Computed values

Ti-Cu compound TiCu in Pnma | PET-OMAD-S (machine-learned potential) | bulk modulus K: 130 GPa
(100)-oriented CuIn2PS2 surface in I-4m2, 6.0 Å slab | PET-MAD-S 1.6 (machine-learned potential) | surface formation energy: 0.72 J m⁻²
sodium hydrogen sulfide (NaHS) in P21/m | r²SCAN+D4 (remark: doubtful: it includes the strain energy of another functional's geometry) | enthalpy of formation: -0.86 eV/atom [experimental value: NaHS (R-3m): formation enthalpy -56.5 kcal/mol (298 K)]
dicobalt carbide (Co2C) in Pnnm | LDA | density of states N(E) averaged over approximately E_F ± 0.2 eV: 0.825 states/eV per atom
Mg-Bi compound MgBi, (11-20) thin film, thickness ≈ 9 Å | r²SCAN+D3(BJ) | WF: 3.56 eV
(100)-oriented rutile-type iridium dioxide surface, 4.5 Å slab | LDA | WF: 6.16 eV
SnSiGe2 in R3m, neutral Ge-on-Si antisite, 28-atom cell | GGA-PBE | density of states N(E) averaged over approximately E_F ± 0.4 eV: 0.082 states/eV per atom
(11-20)-oriented KO3Cl phase II surface, 8.6 Å slab | HSE06@PBE | calculated E_gap: 6.73 eV [experimental value: bulk KO3Cl (P21/m): band gap 8.0 eV (reflection and photoemission yield spectra)]